- scheelite-type YVO4 (space group I41/a), Ir substituting for V, 25% Ir: LMBJ total spin magnetic moment of the cell 2 μB, largest atomic spin magnetic moment 1.218 μB
- Sn2TiWS8 (space group C2/m), neutral S vacancy (VS) (next to 2 Sn and 1 Ti), 24-atom supercell, elemental reference states: r2SCAN meta-GGA E_form 0.69 eV
- ordered Cd0.8Zn0.2S0.8Te0.2 (space group R3m), (11-20) surface, 8.3-Å-thick slab: HSE06 hybrid DFT surface formation energy 0.24 J/m2
- Cu2GeSSe2 (space group Cmc21), (100) surface, 11.5-Å-thick slab: BLYP calculated minimum vertical band gap 0.568 eV
- Rb2AgRhCl6 (space group Fm-3m), (110) surface, 10.5 Å film: r2SCAN meta-GGA calculated minimum vertical band gap 0.594 eV
- GaPd4Ba2Sb3 (space group P-4m2), neutral Ga antisite on the Pd site (GaPd) (site 2 of 3), 30-atom supercell, elemental reference states: r2SCAN meta-GGA E_form 0.50 eV
- Si7C4Ge3 (space group R3), neutral Si vacancy (next to 1 C), 42-atom cell, from the pure elements: DFT (PBEsol) E_form 2.01 eV
- CoNi (space group P2/m): BEEF-vdW calculated band gap 0.00 eV
- Al3LaSi (space group I4mm), substitutional Ge impurity at the Al site (GeAl) (5-fold site), on 1 of 15 sublattice sites: vdW-DF3-opt2 density of states within about 0.4 eV of the Fermi energy 0.453 states/eV per atom
- AlCuPt (space group P-3m1), substitutional Ni impurity at the Pt site (NiPt), on 1 of 12 sublattice sites: r2SCAN meta-GGA density of states within about 0.4 eV of the Fermi energy 0.336 states/eV per atom
- In3Ga3SSe5 (space group Cm), sheet, 1 layer: HSE06+D3 (remark: doubtful) EA 3.91 eV
- Cr2FeSrO8 (space group P-3), substitutional N impurity at the O site (NO) (1-fold site), on 1 of 24 sublattice sites: PBEsol+DMFT maximum long-time d-shell magnetic moment in the paramagnetic phase 4.582 μB, max. d-shell μ_inst 4.630 μB
- AgPt (space group P-3m1), (10-10) surface, 9.6-Å-thick slab: HSE06 hybrid DFT (remark: doubtful: it includes the strain energy of another functional's geometry) surface formation energy 1.14 J/m2
- AlCo2Fe2 (space group R-3m), (0001) surface, 8.3-Å-thick slab: DFT (PBEsol) density of states within about 0.2 eV of the Fermi energy 0.571 states/eV per atom, spin polarization near the Fermi level -30.76 %, largest atomic spin magnetic moment 2.792 μB, E_MAE (easy axis > 0) 0.007 meV per atom, areal magnetocrystalline anisotropy energy density of the film (easy axis positive) 0.080 mJ/m², orbital magnetic moment μ_L of the most magnetic species 0.053 μB
- W3Ta5 (space group P4/mmm), substitutional Pb impurity at the Ta site (PbTa) (site 3 of 3), on 1 of 20 sublattice sites: r2SCAN+SOC density of states within about 0.4 eV of the Fermi energy 0.832 states/eV per atom
- ordered ZrS1.5Se0.5 (space group C2/m), atomically thin sheet, 1 layer thick: r2SCAN+rVV10 E_f -1.73 eV per atom
- SnPt2MgSr (space group I-4m2), (100) surface, 4.3-Å-thick slab: DFT (PBEsol) (remark: doubtful) density of states within about 0.2 eV of the Fermi energy 0.728 states/eV per atom
- ordered In0.2Al0.8P (space group Cm), substitutional Mg impurity at the In site (MgIn), on 1 of 5 sublattice sites: SevenNet-l3i5+D3(BJ) (machine-learned potential) substitution energy E_sub -0.46 eV
- AlCo2Zr2 (space group P4/mbm), neutral O interstitial defect (O_i), 30 atoms/cell: r2SCAN meta-GGA density of states within about 0.4 eV of the Fermi energy 0.795 states/eV per atom
- CoAsO4 (space group C2/m), atomically thin sheet, N = 2 layers: DFT-LDA EA 6.37 eV
- Ni6In2Sn3Sb (space group Pmm2): HSE06 hybrid DFT calculated band gap 0.00 eV
- Hf2ZrS3Se3 (space group P31m), neutral Cu interstitial, 27-atom cell: MGGAC (remark: doubtful) total spin magnetic moment of the cell 0.434 μB, largest atomic spin magnetic moment 0.046 μB
- wurtzite-derived WZn3N4, substitutional Bi impurity at the Zn site (BiZn) (site 2 of 2), on 1 of 12 sublattice sites: r2SCAN meta-GGA calculated largest E_g near the Fermi energy 1.236 eV, calculated energy gap between occupied and unoccupied states 0.297 eV [expt.: undoped WZn3N4 (Pmn21): band gap = 4.0 eV (powder, diffuse reflectance)]
- ScLuCF2 (space group C2/m): r2SCAN meta-GGA V/N 12.9 Å³/atom